In$_2$GaAlSb$_4$ (space group P$\bar{4}$m2), uniaxial strain ε = +1% along [001] by PBE+D3(BJ) => energy relative to the unstrained structure 0.424 meV per atom, σ$_{uniaxial}$ (tensile > 0) 0.434 GPa
MoSSe, two-dimensional crystal, ε$_{biax}$ = +6% in plane by GFN1-xTB (tight binding) => theoretical smallest direct gap 0.839 eV
TaNbN2 (space group Pmm2) by MACE-MPA-0 (machine-learned potential) (remark: without LO-TO splitting) => highest Γ-point phonon frequency 582 1/cm
TiVP$_2$ (space group Imm2), +2.4% isotropic strain within the (010) plane by DFT-LDA => V/N 14.1 A^3/atom
InGaAsSb (space group Pmm2) by GGA-PBE => V/N 30.1 A^3/atom
diiron boride (Fe$_2$B) (space group I4/mcm), spin polarization neglected by DFT-LDA => V/N 8.1 A^3/atom; vs lab value: Fe2B (I4/mcm): volume 9.24 Å³/atom (diffraction)
Na$_2$NiSi$_2$O$_6$ (space group Fdd2) by r²SCAN => total magnetic moment per atom 0.18 Bohr magnetons per atom
indium (In) (space group Fm$\bar{3}$m) by revPBE => V/N 28.5 A^3/atom; vs lab value: In (I4/mmm): volume 25.49 Å³/atom (diffraction)
HfTi3Si8 (space group Amm2) by PET-OMAD-S (machine-learned potential) => Hill-averaged shear modulus G$_H$ 96.02 GPa, aggregate Young's modulus Y (VRH) 232.0 GPa, Poisson's ratio (Hill) 0.208, v$_L$ (polycrystal) 7.048 km/s, v$_t$ (polycrystal) 4.280 km/s, Debye temperature from elastic constants 578.2 K
ZrMoN2 (space group C2/m), -1.6% biaxial strain in the (001) plane by PET-MAD-S 1.6 (machine-learned potential) => energy relative to the unstrained structure 6.891 meV per atom, average of the two in-plane principal stresses (tension taken as positive) -6.322 GPa
SiGe (space group P3m1) by GGA-PBEsol => theoretical E$_g$ 0.21 eV; vs lab value: Si0.5Ge0.5 (alloy, amorphous): optical gap 1.45 eV (film, hydrogenated a-Si,Ge:H, about 50 at.% Ge, glow discharge, Tauc plot)
CrNbN$_2$ (space group R$\bar{3}$m), at p = 10 GPa by GGA-PBEsol => lattice constant a 3.013 Å, lattice parameter c 13.95 Å, crystallographic density D$_x$ 7.852 g/cm3, mean nearest-neighbour distance 2.063 Å, shortest bond length from Cr to its first coordination sphere 2.032 Å, longest center-to-vertex distance in the Cr coordination polyhedron 2.032 Å
NaLaZr$_2$O$_6$ (space group Imm2) by SevenNet-l3i5 (machine-learned potential) => V/N 13.9 A^3/atom
SnGe$_3$ (space group P3m1) by revPBE+D3(BJ) => V/N 26.0 A^3/atom
lead sulphate (PbSO$_4$), two-dimensional crystal by GGA-PBEsol => electron affinity (EA) 3.25 eV
GaAl$_{11}$ (space group Amm2) by GGA-PBEsol => V/N 16.4 A^3/atom